With DFT-PBE, we obtain for NbFeCaSrO6 (F-43m, no. 216) (under 20 GPa) a volume of 10.8 Å³/atom.
Calculations on ordered Mg0.5Zn0.5O (Pmc21, no. 26) with DFT-r2SCAN yield a volume of 11.8 Å³/atom.
Calculations on GaLaSrO4 (I4mm, no. 107) ((110) plane strained biaxially by +0.5%) with DFT-PBEsol yield a volume of 13.2 Å³/atom.
Calculations on Ca2AsCl (P3m1, no. 156) with PBE+D3 yield a volume of 29.8 Å³/atom.
With DFT-PBE, we obtain for Mo4ZrHfN6 (R3, no. 146) ((0001) plane strained biaxially by -1.6%) a volume of 10.5 Å³/atom.
Calculations on Hf4C3N (Pm-3m) (+0.8% biaxial strain in the (001) plane) with DFT-PBE yield a volume of 12.5 Å³/atom.
With MACE-MPA-0 (machine-learned potential), we obtain for Si4GeCSn2 (Cm) (+1.5% biaxial strain in the (001) plane) a volume of 21.5 Å³/atom.
With DFT-PBEsol, we obtain for Al3Ta2Hf3 (P63/mcm, no. 193) a volume of 18.4 Å³/atom.
Calculations on AcH2 (Fm-3m) (-2.25% uniaxial strain along [111]) with DFT-PBEsol yield a volume of 16.4 Å³/atom.
Calculations on AlGaO3 (Cm, no. 8) (under 6 GPa) with MACE-MPA-0 (machine-learned potential) yield a volume of 9.9 Å³/atom.
With MACE-MPA-0 (machine-learned potential), we obtain for Nb5Ge3 (I4/mcm, no. 140) ((001) plane strained biaxially by +1%) a volume of 17.0 Å³/atom.
With revPBE, we obtain for AlGaNAs (P3m1, no. 156) ((0001) plane strained biaxially by +2%) a volume of 18.3 Å³/atom.
With DFT-PBEsol, we obtain for Heusler AlNi2Ti a volume of 12.4 Å³/atom.
With DFT-PBEsol, we obtain for CsAgO (I4/mmm) (started as I4/mmm) a volume of 26.3 Å³/atom. In experiments on it, the volume is 26.96 Å³/atom (diffraction).
Calculations on Ti2TaNbN4 (P2/m) with PET-OMAD-S (machine-learned potential) yield a volume of 9.9 Å³/atom.
With PBE+D3(BJ), we obtain for TaWS3Se (P3m1, no. 156) a volume of 18.7 Å³/atom.
Calculations on wurtzite CdS (P63mc) (at 3 GPa) with DFT-PBE yield a volume of 24.8 Å³/atom. Experiment gives CdS (P63mc) at ambient pressure a volume of 25.12 Å³/atom (diffraction).
Calculations on KTe2Se6 (R-3m) with PET-MAD-S 1.6 (machine-learned potential) yield a volume of 34.5 Å³/atom.
With DFT-PBE, we obtain for β-quartz SiO2 ((0001) plane strained biaxially by +3%) a volume of 14.3 Å³/atom. Experiment gives unstrained SiO2 (P6222) a volume of 13.23 Å³/atom (diffraction).
Calculations on SrAu2S4 (I41/a) with SevenNet-0 (machine-learned potential) yield a volume of 23.6 Å³/atom.
With PET-OMat-S (machine-learned potential), we obtain for SnAuLi2 (F-43m, no. 216) (under 3 GPa) a volume of 16.7 Å³/atom. Measurements on SnAuLi2 (F-43m) at ambient pressure find a volume of 16.68 Å³/atom (diffraction).
With DFT (LDA), we obtain for CoMo (P4/mmm, no. 123) a volume of 12.2 Å³/atom.
With DFT-PBE, we obtain for Li4PH (I41/a, no. 88) a volume of 14.2 Å³/atom.
With DFT (LDA), we obtain for NaLiGe2Ta2O10 (C2) (at 8 GPa) a volume of 11.1 Å³/atom.